Simulation summary

DFT-r2SCAN gives MgB₇ (magnesium heptaboride) (Imma) a volume of 8 Å³/atom. As measured, MgB7 (Imma) has a volume of 7.95 Å³/atom (293 K, diffraction).
DFT-r2SCAN predicts that intermetallic BaOsGa₃ (Pm-3m) has a volume of 23 Å³/atom.
r²SCAN+rVV10 predicts that ZnV2O6 (Pbcn) has a volume of 10 Å³/atom. Experiment gives ZnV2O6 (C2) a volume of 11.07 Å³/atom (diffraction).
r²SCAN+rVV10 gives the hafnium cobalt telluride Hf₅Co₂Te₂ (Cmcm) a volume of 20 Å³/atom.
DFT-r2SCAN gives intermetallic Cu₄Au₅ (I4/mmm) a volume of 15 Å³/atom.
DFT-r2SCAN predicts that the platinum germanide Pt₅Ge (Cmmm) has a volume of 15 Å³/atom.
r²SCAN+U predicts that the lutetium tungsten oxide LuWO₄ (P2/c) has a volume of 12 Å³/atom.
r²SCAN+rVV10 gives intermetallic CeNi₄Zn (P-6m2) a volume of 14 Å³/atom.
DFT-r2SCAN predicts that intermetallic ScFeAl (Cmcm) has a volume of 16 Å³/atom.
r²SCAN+rVV10 predicts that KTl(CN)₄ (potassium tetracyanothallate(III)) (I4₁/a) has a volume of 20 Å³/atom. In the lab, it shows a volume of 21.34 Å³/atom (295 K, diffraction).
DFT-r2SCAN predicts that Si2Te (Cmcm) has a volume of 27 Å³/atom.
r²SCAN+rVV10 predicts that Ag₈Hg₃Ge₄WTe₈S₈ (P1) has a volume of 27 Å³/atom.
DFT-PBEsol gives CaHfSb2 (R-3m) a volume of 27 Å³/atom.